DFT results

Sr2Pd5Cd5 in P-6m2, hexagonal, -1.2% biaxial strain in the (0001) plane
functional: PET-OMAD-S (machine-learned potential)
atomic volume: 20.4 Å^3/atom

AuAlTe2 in R3m, rhombohedral
functional: DFT-PBE
density of states within about 0.2 eV of the Fermi energy: 0.205 states/eV per atom
Fermi velocity averaged over the Fermi surface: 3.318 10⁵ m/s

lithium hydride (LiH) in P63/mmc, hexagonal
functional: vdW-DF
atomic volume: 9.7 Å^3/atom
measured: LiH (Fm-3m): volume 8.45 Å³/atom (diffraction)

WTi3Si4 in Pmm2
functional: LAK
density of states within about 0.2 eV of the Fermi energy: 0.428 states/eV per atom

BiSb3Se2Te4, free-standing 2D crystal, -0.5% uniaxial strain along a shortest lattice vector
functional: HSE06@PBE
E_vac − E_VBM: 5.13 eV

Li2TaSbO6 in P4/m, tetragonal
functional: MS2
formation enthalpy: -2.22 eV/atom

SnPbO3 in Amm2
functional: MACE-MPA-0 (machine-learned potential)
lowest Γ-point phonon frequency excluding acoustic modes (imaginary reported as negative): -59.26 cm⁻¹

SnSiGe2 in Pmm2, -1% biaxial strain in the (010) plane
functional: GFN1-xTB (tight binding)
ΔE vs. the undeformed cell: 1.634 meV/atom
⟨σ_∥⟩ (tension positive): -0.980 GPa

Y2ZrO5 in C2/c, monoclinic, +0.75% biaxial strain in the (001) plane
functional: DFT-PBEsol
ΔE vs. the undeformed cell: 1.214 meV/atom
⟨σ_∥⟩ (tension positive): 1.943 GPa

Ga2AlPAs2 in Pm, monoclinic
functional: SevenNet-0 (machine-learned potential)
remark: without LO-TO splitting
ω_max(Γ): 355 cm⁻¹

ordered Hf0.5Zr0.5S2, free-standing 2D crystal, +3% uniaxial strain in its plane, at right angles to a shortest lattice vector
functional: optB88-vdW
CBM depth below vacuum: 5.51 eV

orthorhombic LaBCO, +3% biaxial strain in the (001) plane
functional: DFT-r2SCAN
atomic volume: 14.3 Å^3/atom

Ti2CTe2 in I4/mmm, tetragonal
functional: rVV10
remark: without LO-TO splitting
ω_max(Γ): 529 cm⁻¹

Be3ZnSe4 in P-43m, cubic
functional: DFT-PBEsol
calculated min. direct gap: 2.559 eV

SnAu in P63/mmc, hexagonal
functional: DFT-PBEsol
remark: doubtful
Fermi velocity averaged over the Fermi surface: 7.874 10⁵ m/s

Mg5ZnTe6 in P31m, trigonal
functional: DFT-r2SCAN
hole effective mass (harmonic mean over directions): 0.459 m₀

BaGa2B2 in I4/mmm, tetragonal
functional: PET-OMat-S (machine-learned potential)
isotropic shear modulus μ (Hill approximation): 40.74 GPa
VRH-averaged elastic modulus E: 100.2 GPa
second-order elastic constant C11: 139.3 GPa
second-order elastic constant C12: 37.95 GPa
second-order elastic constant C13: 41.92 GPa
second-order elastic constant C33: 66.86 GPa

Pt2CuAl5 in Pm, +1.5% biaxial strain in the (010) plane
functional: PET-OMAD-S (machine-learned potential)
ΔE vs. the undeformed cell: 3.936 meV/atom
⟨σ_∥⟩ (tension positive): 2.842 GPa

WMoS4, sheet, +3% biaxial strain in its plane
functional: rev-vdW-DF2
CBM depth below vacuum: 4.70 eV

Ni3Cu4Al5 in Cmm2, orthorhombic
functional: EAM (force field)
atomic volume: 14.4 Å^3/atom

LaYAl2O6 in I-42m, +2.4% biaxial strain in the (001) plane
functional: DFT-PBEsol
remark: doubtful
hole effective mass (harmonic mean over directions): 2.165 m₀

akimotoite (magnesium metasilicate), at 2.5 GPa
functional: PBE+D3
atomic volume: 8.9 Å^3/atom
measured: MgSiO3 (R-3) at ambient pressure: volume 8.75 Å³/atom (diffraction)

CaPbSn2O6 in P4/mmm, at 15 GPa
functional: DFT-PBEsol
lattice parameter along the a axis: 3.944 Å
c-axis length: 7.890 Å
ρ: 7.858 g/cm^3
average nearest-neighbour interatomic distance: 2.127 Å
minimum first-shell coordination distance d_min of Ca: 2.735 Å
distance from calcium to the furthest atom in its first coordination sphere: 2.789 Å

In4GaAlP6 in Cm
functional: DFT-PBEsol
hole effective mass (harmonic mean over directions): 0.174 m₀

YGaO3 in R3c
functional: MACE-MPA-0 (machine-learned potential)
B_0: 122 GPa

B5P3As2 in R3m, rhombohedral, +3% uniaxial strain along [0001]
functional: DFT (LDA)
atomic volume: 12.4 Å^3/atom

alpha-Ti in P63/mmc, +1.6% biaxial strain in the (0001) plane
functional: MEAM (force field)
remark: without LO-TO splitting
ω_max(Γ): 255 cm⁻¹

Ga2AlAs2Bi in I-4m2, tetragonal
functional: DFT-PBE
lowest Γ-point phonon frequency excluding acoustic modes (imaginary reported as negative): 42.75 cm⁻¹

WTiCN in P-3m1, trigonal, +0.75% biaxial strain in the (0001) plane
functional: DFT-PBEsol
calculated band gap: 0.00 eV

Ta3NbN4O4 in Cm, monoclinic, +2% biaxial strain in the (001) plane
functional: mBJ
m_e*: 1.48 m₀

anti-Ruddlesden-Popper Ca4Sb2O in I4/mmm
functional: DFT (LDA)
remark: without LO-TO splitting
ω_max(Γ): 379 cm⁻¹

RuCoPtSi6 in P-3m1, trigonal, P-3m1 order with 33% unlike pairs
functional: DFT-PBE
remark: doubtful: it includes the strain energy of another functional's geometry
energy relative to the P3m1 ordering: 1.385 meV/atom